Calculated properties

Fe4As5O13 in P-1 was studied in DFT-r2SCAN (remark: not the ground state), where its unit-cell parameter a equals 9.009 Å, its b equals 9.090 Å, its c equals 9.148 Å, its calculated density equals 4.507 g/cm^3 and its average nearest-neighbour interatomic distance equals 1.814 Å. Measurements on it find a = 8.924 Å (crystal structure refinement, on the paper's own axes) and a density of 4.3 g/cm³ (schneiderhöhnite).
Na2MnSnSe4 in I-4 was studied in DFT-PBEsol, where its unit-cell parameter a equals 6.831 Å, its c equals 9.643 Å, its calculated density equals 3.952 g/cm^3, its average nearest-neighbour interatomic distance equals 2.589 Å, its shortest Se nearest-neighbour distance equals 2.465 Å and its maximum first-shell bond length around selenium equals 2.987 Å.
Within DFT-HSE06, RbLiCrO4 in P63 is found to have a unit-cell parameter a of 5.418 Å, a c of 9.205 Å, a calculated density of 2.957 g/cm^3 and an average nearest-neighbour interatomic distance of 1.865 Å. When it is measured, a = 5.471, c = 9.14 Å (diffraction).
Within DFT-PBEsol, calcium carbide (CaC2) in I4/mmm, tetragonal is found to have a unit-cell parameter a of 3.825 Å, a c of 6.346 Å, a calculated density of 2.293 g/cm^3, an average nearest-neighbour interatomic distance of 1.688 Å, a shortest Ca nearest-neighbour distance of 2.542 Å and a maximum first-shell bond length around calcium of 2.777 Å. As measured, it has a = 3.87, c = 6.37 Å (C11, CaC2 type, form stable below 480 C) and a density of 2.222 g/cm³ (given as relative density).
Within DFT-HSE06, Cd3Hg2S4Te in Imm2, orthorhombic is found to have a unit-cell parameter a of 4.279 Å, a b of 4.286 Å, a c of 29.96 Å, a calculated density of 6.008 g/cm^3 and an average nearest-neighbour interatomic distance of 2.591 Å.
Within DFT-r2SCAN, Y4CuO7 in C2/m, monoclinic is found to have a unit-cell parameter a of 12.50 Å, a b of 3.847 Å, a c of 8.885 Å, a calculated density of 5.710 g/cm^3, an average nearest-neighbour interatomic distance of 2.111 Å and a conventional-cell β of 133.7 deg.
MoB in I41/amd (at 6 GPa) was studied in DFT-r2SCAN, where its unit-cell parameter a equals 3.097 Å, its c equals 16.87 Å, its calculated density equals 8.768 g/cm^3, its average nearest-neighbour interatomic distance equals 2.078 Å, its shortest Mo nearest-neighbour distance equals 2.300 Å and its maximum first-shell bond length around molybdenum equals 2.491 Å. Experiment gives MoB (MoB type, I41/amd) at ambient pressure a = 3.11 Å. Experiment gives MoB (α, tetragonal, I41/amd) at ambient pressure a density of 8.77 g/cm³.
Within DFT-r2SCAN, RhPt5 in P4/mmm, tetragonal (+3% (001) biaxial strain) is found to have a unit-cell parameter a of 2.851 Å, a c of 11.32 Å, a calculated density of 19.45 g/cm^3, an average nearest-neighbour interatomic distance of 2.750 Å, a shortest Pt nearest-neighbour distance of 2.718 Å and a maximum first-shell bond length around platinum of 2.851 Å.
Within DFT-r2SCAN, LiGaMn2O6 in R3, rhombohedral (ferromagnetic) is found to have a unit-cell parameter a of 4.899 Å, a c of 13.16 Å, a calculated density of 5.143 g/cm^3 and an average nearest-neighbour interatomic distance of 1.878 Å.
Pt2Co5Cu in Cmmm, orthorhombic was studied in DFT-PBEsol, where its unit-cell parameter a equals 5.091 Å, its b equals 7.290 Å, its c equals 5.090 Å, its calculated density equals 13.16 g/cm^3 and its average nearest-neighbour interatomic distance equals 2.516 Å.
Ag2Cr2SnS6 in C2/m, monoclinic (C2/m ordering, 67% unlike pairs) was studied in DFT-r2SCAN, where its unit-cell parameter a equals 6.199 Å, its b equals 10.81 Å, its c equals 7.659 Å, its calculated density equals 4.263 g/cm^3 and its average nearest-neighbour interatomic distance equals 2.382 Å.
Ca5Ga2P4 in Cmce (at 6 GPa) was studied in DFT-r2SCAN, where its unit-cell parameter a equals 5.468 Å, its b equals 12.18 Å, its c equals 15.79 Å, its calculated density equals 2.929 g/cm^3, its average nearest-neighbour interatomic distance equals 2.536 Å and its shortest P nearest-neighbour distance equals 2.387 Å.
Within DFT-PBEsol, Ba2RuFeO6 in Fm-3m, cubic is found to have a unit-cell parameter a of 7.948 Å, a calculated density of 6.979 g/cm^3 and an average nearest-neighbour interatomic distance of 2.130 Å.
Sc2CoGaGe in C2/m, monoclinic (uniaxial strain ∥ [100]: -3%) was studied in DFT-r2SCAN, where its unit-cell parameter a equals 9.514 Å, its b equals 4.027 Å, its c equals 9.728 Å, its calculated density equals 5.743 g/cm^3, its average nearest-neighbour interatomic distance equals 2.504 Å and its shortest Co nearest-neighbour distance equals 2.351 Å.
CsEuTe2 in P63/mmc, hexagonal was studied in DFT-PBEsol, where its unit-cell parameter a equals 4.598 Å, its c equals 17.45 Å, its calculated density equals 5.613 g/cm^3 and its average nearest-neighbour interatomic distance equals 3.302 Å.
PtNi2Ge4 in R-3m (-1.2% biaxial strain in the (0001) plane) was studied in DFT-r2SCAN, where its unit-cell parameter a equals 3.771 Å, its c equals 25.59 Å, its calculated density equals 9.533 g/cm^3, its average nearest-neighbour interatomic distance equals 2.429 Å, its shortest Pt nearest-neighbour distance equals 2.574 Å and its maximum first-shell bond length around platinum equals 2.580 Å.
Within DFT-r2SCAN, PdNi3Au3In3 in P3m1, trigonal (-1.6% (0001) biaxial strain) is found to have a unit-cell parameter a of 4.255 Å, a c of 10.81 Å, a calculated density of 11.93 g/cm^3, an average nearest-neighbour interatomic distance of 2.581 Å, a shortest Pd nearest-neighbour distance of 2.579 Å and a maximum first-shell bond length around palladium of 2.929 Å.
Within DFT-r2SCAN, Ba2Bi2O7 in Imma, orthorhombic is found to have a unit-cell parameter a of 8.023 Å, a b of 11.05 Å, a c of 8.182 Å, a calculated density of 7.366 g/cm^3 and an average nearest-neighbour interatomic distance of 2.187 Å.
Within DFT-HSE06, BeCdO2 in I-42d, tetragonal is found to have a unit-cell parameter a of 4.640 Å, a c of 7.747 Å, a calculated density of 6.109 g/cm^3 and an average nearest-neighbour interatomic distance of 1.803 Å.
Within DFT-r2SCAN, NiIrGe2 in P21/c (-0.75% biaxial strain in the (001) plane) is found to have a unit-cell parameter a of 6.799 Å, a b of 6.071 Å, a c of 5.564 Å, a calculated density of 11.46 g/cm^3, an average nearest-neighbour interatomic distance of 2.394 Å and a shortest Ge nearest-neighbour distance of 2.357 Å.
Within DFT-HSE06, Ca4Zr3O10 in I4/mmm, tetragonal (at 6 gigapascals) is found to have a unit-cell parameter a of 4.055 Å, a c of 27.97 Å, a calculated density of 4.288 g/cm^3, an average nearest-neighbour interatomic distance of 2.136 Å, a shortest O nearest-neighbour distance of 2.023 Å and a maximum first-shell bond length around oxygen of 2.149 Å.
aluminum antimonide (AlSb) in R-3m, rhombohedral (at 4 gigapascals) was studied in DFT-r2SCAN, where its unit-cell parameter a equals 3.186 Å, its c equals 14.52 Å, its calculated density equals 5.805 g/cm^3, its average nearest-neighbour interatomic distance equals 3.040 Å, its shortest Al nearest-neighbour distance equals 3.040 Å and its maximum first-shell bond length around aluminum equals 3.186 Å. As measured, AlSb (zincblende, F-43m) at ambient pressure has a density of 4.22 g/cm³.
Within rev-vdW-DF2, Mo4S3SeTe4 in P3m1 (+1.5% biaxial strain in the (0001) plane) is found to have a unit-cell parameter a of 3.409 Å, a c of 26.38 Å, a calculated density of 6.689 g/cm^3, an average nearest-neighbour interatomic distance of 2.599 Å, a shortest Mo nearest-neighbour distance of 2.463 Å and a maximum first-shell bond length around molybdenum of 2.714 Å.
K3SiF7 in P4/mbm, tetragonal was studied in DFT-r2SCAN, where its unit-cell parameter a equals 7.610 Å, its c equals 5.521 Å, its calculated density equals 2.892 g/cm^3 and its average nearest-neighbour interatomic distance equals 2.059 Å. When K3SiF7 (P4/mbm) is measured, a = 7.74, c = 5.564 Å (K3SiF7 type).